Calculated properties

Cd$_5$S$_3$Se$_2$ (Cm), +3% biaxial strain in the (001) plane; DFT (PBE); hole effective mass m$_h$* harmonically averaged over directions: 0.212 m₀; strain energy: 8.810 meV atom⁻¹; mean in-plane stress (negative in compression): 1.697 GPa
Si$_2$N$_2$O (Cmc2$_1$), +2% uniaxial strain along [100]; DFT (LDA) (remark: without LO-TO splitting); highest Γ-point phonon frequency: 1049 1/cm
trigonal Te, +0.5% biaxial strain in the (10-10) plane; PBE+D3(BJ); computed bandgap energy: 0.0 eV [observed: unstrained Te (P3121): band gap 0.33 eV (0 K)]
Ga$_5$AlN$_5$P (P3m1), +4.5% biaxial strain in the (0001) plane, other dimensions held; PBE+D3; density of states within about 0.4 eV of the Fermi energy: 0.043 states/eV per atom; strain energy: 52.98 meV atom⁻¹; mean in-plane stress (negative in compression): 13.23 GPa
V$_6$GeSi (Pm$\bar{3}$); LAK; average volume per atom: 14 A^3/atom
Hf$_3$S$_4$Se$_2$, free-standing 2D crystal, -0.75% biaxial strain in its plane; DFT (r2SCAN); hole effective mass m$_h$* harmonically averaged over directions: 0.234 m₀; strain energy: 1.580 meV atom⁻¹; mean normal membrane stress (tension positive): -0.790 N/m
Ti (P6/mmm), -0.8% biaxial strain in the (11-20) plane; DFT (PBEsol); average volume per atom: 16 A^3/atom [observed: unstrained Ti (P63/mmc): volume 17.66 Å³/atom (diffraction)]
rock-salt PbSe (Fm$\bar{3}$m), -2% biaxial strain in the (001) plane; DFT (PBEsol); strain energy: 11.40 meV atom⁻¹; mean in-plane stress (negative in compression): -3.345 GPa
MoCrS4 (P-6m2), +1.2% biaxial strain in the (0001) plane; HSEsol; computed minimum direct band gap: 0.991 eV
A15 Mo$_3$Pt (Pm$\bar{3}$n); DFT (PBEsol); density of states within about 0.2 eV of the Fermi energy: 1.020 states/eV per atom
WTiSSe3 (P3m1), -1.5% biaxial strain in the (0001) plane; PBE+D3(BJ); lattice constant a: 3.264 Å; lattice parameter c: 12.52 Å; crystal density: 7.196 g cm⁻³; average nearest-neighbor distance: 2.489 Å; shortest Se–neighbor distance in the first coordination shell: 2.516 Å; distance from Se to its farthest first-shell neighbor: 2.542 Å
Fe$_2$Co$_2$PdNi$_3$ (Pmm2), +3% biaxial strain in the (001) plane, other dimensions held; DFT (PBEsol); average nearest-neighbor distance: 2.505 Å; shortest Pd–neighbor distance in the first coordination shell: 2.580 Å; distance from Pd to its farthest first-shell neighbor: 2.611 Å
post-perovskite CaRhO$_3$; DFT (r2SCAN); E$_f$: -2.0 eV/atom
NbV$_3$C$_2$N$_2$ (Pmm2), on the lattice of NbW3C2N2; DFT (PBEsol); density of states within about 0.2 eV of the Fermi energy: 0.840 states/eV per atom
GaAl$_3$As$_4$ (Amm2), +2.4% biaxial strain in the (100) plane, other dimensions held; DFT (PBEsol); mean in-plane stress (negative in compression): 3.768 GPa
Li$_2$AgAl (Fm$\bar{3}$m); PET-OMat-S (machine-learned potential); E$_f$: -0.2 eV/atom